Calculated properties

crystal; symmetry; case; theory; remark; result; expt.
tetragonal CsO2; I4/mmm; at 4 GPa; DFT (r2SCAN); -; atomic volume 20.4 Å^3/atom; CsO2 (I4/mmm) at ambient pressure: volume = 24.55 Å³/atom (diffraction)
hcp Ca; P63/mmc; started as Cmcm; DFT (PBE); -; "density of states N(E) averaged over approximately E_F ± 0.2 eV 1.179 states/eV per atom; unscreened plasma energy averaged over polarisation directions 3.645 eV; in-plane Drude plasma frequency 3.270 eV; Drude plasma frequency for light polarized along c 4.297 eV; bulk resistivity × MFP, directional mean 19.95 10⁻¹⁶ Ω m²; resistivity–mean free path product in the basal plane 25.64 10⁻¹⁶ Ω m²"; -
CuAuNiGa; F-43m; -; DFT (PBEsol); -; "density of states N(E) averaged over approximately E_F ± 0.2 eV 0.458 states/eV per atom; Fermi-surface average of v_F 7.642 10⁵ m/s"; -
ordered KO3Br0.5Cl0.5; R3m, No. 160; uniaxial [1-100] strain of +2.4%; HSEsol; -; calculated band gap 5.83 eV; -
ordered Hf0.5Zr0.25Ti0.25N; Cm, No. 8; -3% isotropic strain within the (010) plane; DFT (PBEsol); doubtful; elastic strain energy 36.05 meV atom⁻¹; -
ZnMg2O3; P-3m1, No. 164; +1% isotropic strain within the (0001) plane; DFT (PBEsol); -; "elastic strain energy 1.491 meV atom⁻¹; mean in-plane normal stress in the tension-positive convention 2.288 GPa"; -
Zn2SrN2; P2/m, No. 10; uniaxial [100] strain of -1.6%; optB88-vdW; -; "density of states N(E) averaged over approximately E_F ± 0.2 eV 0.211 states/eV per atom; elastic strain energy 1.156 meV atom⁻¹; uniaxial stress (+ tensile, − compressive) -1.515 GPa"; -
Zn3CdMg2O6; Cm, No. 8; +1% isotropic strain within the (001) plane; MACE-MPA-0 (machine-learned potential); -; "elastic strain energy 0.823 meV atom⁻¹; mean in-plane normal stress in the tension-positive convention 1.001 GPa"; -
TiNb4CN4; C2/m; +3% uniaxial strain along [100]; DFT (r2SCAN); -; "density of states N(E) averaged over approximately E_F ± 0.2 eV 0.405 states/eV per atom; elastic strain energy 9.320 meV atom⁻¹; uniaxial stress (+ tensile, − compressive) 9.365 GPa"; -
CuGaO2; R3m; -; MACE-MPA-0 (machine-learned potential); without LO-TO splitting; top zone-centre optical mode 529 cm⁻¹; CuGaO2 (rhombohedral delafossite, R-3m): highest zone-centre phonon = 729 cm⁻¹ (Raman spectroscopy)
alpha-quartz SiO2; P3121; +2.25% biaxial strain in the (0001) plane; PET-OMAD-S (machine-learned potential); without LO-TO splitting; top zone-centre optical mode 1128 cm⁻¹; unstrained SiO2 (P3221): highest zone-centre phonon = 1157 cm⁻¹ (1.5 K, infrared reflectivity fit)
VZrCN; R3m; -; PET-OMAD-S (machine-learned potential); -; "isotropic shear modulus μ (Hill approximation) 155.7 GPa; VRH Young's modulus 387.6 GPa; elastic constant C11 446.6 GPa; elastic constant C12 149.2 GPa; elastic constant C13 163.3 GPa; elastic constant C33 433.7 GPa"; -